DFT results

DFT-PBE predicts that NbTiCr₂N₂ (niobium titanium chromium nitride) (space group No. 99) has a direction-averaged ω_p of 5.192 eV, a Drude ħω_p (ab-plane component) of 6.056 eV, an ω_p ∥ c of 2.742 eV, an orientation-averaged ρλ product of 10.54 10⁻¹⁶ Ω m², an ab-plane ρ × λ of 7.988 10⁻¹⁶ Ω m² and a ρ_0λ along c of 29.15 10⁻¹⁶ Ω m².

PET-OMat-S (machine-learned potential) gives Ag₂PbGeTe₄ (space group No. 40) a cell volume per atom of 32.6 A^3/atom.

BLYP predicts that KBiO2 (space group R-3m) (on the lattice of RbBiO2) has a computed E_g (direct) of 1.627 eV.

DFT-PBE predicts that NbWTe₄ (niobium tungsten telluride) (space group No. 187) (-0.5% strain applied along the [11̄00] axis) has an electronic density of states near the Fermi level (within about 0.2 eV) of 0.549 states/eV per atom.

DFT-PBE gives Ca₃Mn₂O₇ (calcium manganese oxide) (space group No. 63) (-3.6% strain applied along the [001] axis) a unit-cell edge length a of 19.30 Å, a b lattice parameter of 5.450 Å, a c of 5.100 Å, a density of 4.237 g cm⁻³, an average distance from each atom to its closest neighbor of 2.003 Å and a min. Ca–1NN distance of 2.309 Å. In experiments on Ca3Mn2O7 (Cmcm), a = 19.37, b = 5.27, c = 5.27 Å (diffraction, on the paper's own axes).

GFN1-xTB (tight binding) gives ordered Sn₀.₁₂₅Si₀.₈₇₅ (space group No. 215) (cell parameters taken from Si₇Ge) a longitudinal sound speed in the polycrystalline material of 7.170 km/s, an aggregate shear-wave velocity V_S of 3.608 km/s and a θ_D from elastic constants of 428.1 K.

DFT-PBE predicts that Ga₂AlP₂Sb (space group No. 156) has a lowest zone-center optical phonon frequency (negative if imaginary) of 49.61 cm^-1.

DFT-PBEsol gives cubic perovskite SrNbO₃ (-2.25% equibiaxial strain in (110)) a cell volume per atom of 12.7 A^3/atom. In experiments on unstrained SrNbO3 (Pnma), the volume is 13.07 Å³/atom (diffraction).

rev-vdW-DF2 gives ordered SnTe₀.₅Se₀.₅ (space group No. 123) a cell volume per atom of 30.0 A^3/atom.

DFT-PBEsol gives Pb₂TiNbO₆ (lead titanium niobium oxide) (space group No. 123) a lowest zone-center optical phonon frequency (negative if imaginary) of -26.92 cm^-1.

DFT-PBE predicts that Ga₂AlNBi₂ (space group No. 119) has an electronic density of states near the Fermi level (within about 0.2 eV) of 0.428 states/eV per atom.

HSE06@PBE gives ordered LiTa₀.₅Nb₀.₅O₃ (space group No. 148) (uniaxial [112̄0] strain of +3%, laterally clamped) a computed bandgap of 4.61 eV.

PW91 predicts that Zn3HgTe4 (space group Amm2) (Ima2 order) (remark: doubtful: it includes the strain energy of another functional's geometry) has a ΔE_f of -0.38 eV/atom.

PBE+U predicts that RbMnTa₂O₇ (rubidium manganese tantalum oxide) (space group No. 26) has a ΔE_f of -2.82 eV/atom.

PBE+U predicts that Fe₂Co₃O₅ (iron cobalt oxide) (space group No. 12) has a ΔE_f of -1.28 eV/atom.

DFT-PBEsol predicts that w-BN (+1.5% strain applied along the [112̄0] axis) has a cell volume per atom of 5.9 A^3/atom. Experiment gives unstrained BN (F-43m) a volume of 5.91 Å³/atom (diffraction).

DFT-r2SCAN gives LiCaMnF₆ (lithium calcium manganese fluoride) (space group No. 9) a maximum spin magnetic moment on a single atom of 3.740 μ_B.

DFT-PBEsol predicts that ordered NiGe₀.₅Si₀.₅ (space group No. 8) has an electronic density of states near the Fermi level (within about 0.4 eV) of 0.280 states/eV per atom.

rVV10 gives MoPtTe₄ (molybdenum platinum telluride) (space group No. 187) a density of 8.213 g cm⁻³, an average distance from each atom to its closest neighbor of 2.772 Å, a unit-cell edge length a of 3.709 Å, a c of 13.60 Å and a ⟨d⟩ from the Te site to its 3 NNs of 2.772 Å.

DFT-PBEsol predicts that AgAsF₄ (space group No. 65) has an electron band mass of 0.87 mₑ.

DFT-PBEsol predicts that Sc₂Zr₂Al₃ intermetallic (space group No. 191) has a density of 4.297 g cm⁻³, an average distance from each atom to its closest neighbor of 2.798 Å, a unit-cell edge length a of 5.437 Å, a c of 5.332 Å and a ⟨d⟩ from the Zr site to its 8 NNs of 2.945 Å.

DFT-PBE gives Co₂CuNi intermetallic (space group No. 65) (remark: doubtful: it includes the strain energy of another functional's geometry) a ΔE_f of 0.13 eV/atom.

BLYP gives NiAs-type CrTe (space group No. 194) (-3% equibiaxial strain in (0001)) a net magnetization of 1.99 Bohr magnetons per atom. Experimentally, unstrained CrTe (hexagonal pyrrhotite structure, P63/mmc) has a saturation moment per atom of 1.2 μB (0 K).

DFT-r2SCAN predicts that Ta₂NbN₃ (tantalum niobium nitride) (space group No. 143) (uniaxial [112̄0] strain of -2.4%, laterally clamped) has a uniaxial stress (tension positive) of -13.74 GPa.

PET-OMAD-S+D3(BJ) (machine-learned potential) predicts that AlB₅N₃P₃ (space group No. 8) has a lowest zone-center optical phonon frequency (negative if imaginary) of 59.03 cm^-1.

DFT (LDA) gives CuHf intermetallic (space group No. 221) (remark: doubtful) an electronic density of states near the Fermi level (within about 0.2 eV) of 1.409 states/eV per atom.

DFT (LDA) gives NiAs-type CrSb (under an applied pressure of 10 GPa) a volume change of -7.424 %.

DFT-PBEsol predicts that a two-dimensional structure of MoO₃ (molybdenum oxide) (biaxial strain ε_∥ = +0.75%) has an electron affinity χ of 6.74 eV.

DFT-PBE predicts that NdPd₂As₂ (neodymium palladium arsenide) (space group No. 139) has a cell volume per atom of 19.6 A^3/atom.

PET-OMat-S+D3(BJ) (machine-learned potential) gives MgZnSe2 (space group R-3m) an energy difference ΔE with respect to the R3m phase of 89.10 meV per atom.

bond-order (force field) gives Cd₃SeTe₂ (space group No. 5) (+1.5% equibiaxial strain in (001)) (remark: doubtful: it relaxed to a cell whose proportions differ from the given one's by over 8%) a cell volume per atom of 28.8 A^3/atom.

DFT-PBEsol predicts that Mg₂Hg₄S₃Te₃ (space group No. 156) has a cell volume per atom of 28.9 A^3/atom.